With HSE06@PBE, we obtain for Na₃SbO₃ [No. 217] (under 6 GPa pressure) a calculated band gap of 4.06 eV.
With RPBE+D3, we obtain for K₄Cl₃Br [No. 166] (under biaxial strain of +2% in the (0001) plane) a hole mass (harmonic mean over directions) of 2.507 m_e.
With revPBE, we obtain for Hf₃TiO₈ [No. 71] a calculated band gap of 2.62 eV.
With DFT (PBEsol), we obtain for Fe₃NiB₄ [No. 31] (under biaxial strain of +0.75% in the (100) plane) a magnetic moment of 0.30 μB/atom.
With PW91, we obtain for Mn₂Al₂PbGe [No. 99] a density of states within about 0.2 eV of the Fermi level of 0.592 states/eV per atom, a spin polarisation near the Fermi level of -65.53 % and a largest spin moment on one atom of 1.677 μB.
With DFT (r2SCAN), we obtain for GeTiO₄ [No. 149] (under biaxial strain of +1% in the (0001) plane) a strain normal to the (0001) plane of -0.304 %.
With PBE+D3, we obtain for LiAgIn₂Se₄ [No. 82] a hole mass (harmonic mean over directions) of 0.290 m_e, a shear modulus (Hill average) of 13.28 GPa, a Young's modulus (Hill average) of 36.08 GPa, an elastic constant C11 of 51.49 GPa and an elastic constant C12 of 36.63 GPa.
With SevenNet-l3i5 (machine-learned potential), we obtain for beta-disodium disulfide [No. 194] a volume of 22.7 Å³/atom. When NaS (R-3m) is measured, the volume is 26.23 Å³/atom (diffraction).
With DFT (LDA), we obtain for Mo₂SSe₃ [No. 164] a volume of 19.0 Å³/atom.
With DFT (r2SCAN), we obtain for TiSiO4 [F-43m] an electron effective mass of 3.93 m_e.
Calculations on TiFe [No. 221] with DFT (PBEsol) yield a volume of 12.4 Å³/atom. Experiment gives it a volume of 13.18 Å³/atom (diffraction).
Calculations on delafossite PtCoO₂ with DFT (PBEsol) yield a formation energy of -0.94 eV/atom.